{"compound": "TeAsI", "space_group": "P21/m, #11", "method": "HSE06+D3(BJ)", "theoretical band gap [eV]": 1.24}
{"compound": "Cu4Ti3", "space_group": "I4/mmm, #139", "system": "(001) biaxial strain, ε = +2%", "method": "r²SCAN", "theoretical band gap [eV]": 0.00}
{"compound": "Na3As-type lithium phosphide", "method": "RS-DDH", "theoretical band gap [eV]": 1.45}
{"compound": "zinc-blende GaSb", "space_group": "F-43m", "system": "+2% biaxial strain in the (001) plane", "experiment": "unstrained GaSb (F-43m): band gap 0.8 eV (80 K, optical absorption edge)", "method": "M06-SX", "theoretical band gap [eV]": 0.71}
{"compound": "Zr3GeO8", "space_group": "I-42m, #121", "system": "(110) biaxial strain, ε = +1%", "method": "HSE06", "theoretical band gap [eV]": 5.63}
{"compound": "L12 InAg3", "system": "+1% [111] uniaxial strain, lateral dimensions fixed", "method": "HSE06", "theoretical band gap [eV]": 0.00}
{"compound": "Al5Zr4B3", "space_group": "P-6m2, #187", "method": "HSE12s", "theoretical band gap [eV]": 0.00}
{"compound": "GaBF4", "space_group": "I-42m", "method": "DD-RSH-CAM", "theoretical band gap [eV]": 8.51}
{"compound": "Ga2InNAs2", "space_group": "Imm2", "method": "HSEsol+SOC", "theoretical band gap [eV]": 0.27}
{"compound": "Zr3Sc2N4", "space_group": "P-3m1, #164", "method": "HSEsol+SOC", "theoretical band gap [eV]": 0.00}
{"compound": "Fe2Sr2OS2Cl2", "space_group": "I4/mmm, #139", "method": "LDA", "theoretical band gap [eV]": 0.00}
{"compound": "rock-salt thallium(I) iodide", "system": "with the lattice vectors of TlAt", "experiment": "unstrained TlI (Cmcm): band gap 2.8 eV", "method": "r²SCAN", "theoretical band gap [eV]": 2.61}
{"compound": "chalcopyrite cadmium germanium phosphide", "space_group": "I-42d, #122", "experiment": "band gap 1.72 eV (chalcopyrite, 300 K, direct, undoped)", "method": "r²SCAN", "theoretical band gap [eV]": 1.25}
{"compound": "In2LaRbCl6", "space_group": "R3, #146", "system": "(10-10) biaxial strain, ε = +0.8%", "method": "r²SCAN", "theoretical band gap [eV]": 3.65}
{"compound": "B2CO", "space_group": "I-42d", "system": "at 5 GPa", "method": "SCAN0", "theoretical band gap [eV]": 5.31}
{"compound": "ordered AlP0.75As0.25", "space_group": "I-42m, #121", "system": "+1.2% uniaxial strain parallel to [001]", "method": "LDA", "theoretical band gap [eV]": 1.21}
{"compound": "Nb3Ta3As3Sb2P", "space_group": "C2, #5", "system": "under 6 GPa pressure", "method": "optB88-vdW", "theoretical band gap [eV]": 0.00}
{"compound": "Al4BAs3P2", "space_group": "R3m, #160", "method": "LDA", "theoretical band gap [eV]": 0.63}
{"compound": "ordered Na0.8Li0.2I", "space_group": "Immm, #71", "method": "r²SCAN", "theoretical band gap [eV]": 4.50}
{"compound": "GeSc2STe3", "space_group": "R3m, #160", "system": "(0001) biaxial strain, ε = +1%", "method": "r²SCAN", "theoretical band gap [eV]": 0.00}
{"compound": "PtHf2S6", "space_group": "P-3m1, #164", "system": "+1% uniaxial strain parallel to [11-20]", "method": "r²SCAN50+SOC", "theoretical band gap [eV]": 3.89}
{"compound": "Sc2S", "space_group": "P4/nmm, #129", "method": "HSE06", "theoretical band gap [eV]": 0.00}
{"compound": "Hg2MgTe3", "space_group": "I-4m2, #119", "method": "HISS", "theoretical band gap [eV]": 1.16}
{"compound": "Cu5Zr", "space_group": "P6/mmm, #191", "method": "r²SCAN", "theoretical band gap [eV]": 0.00}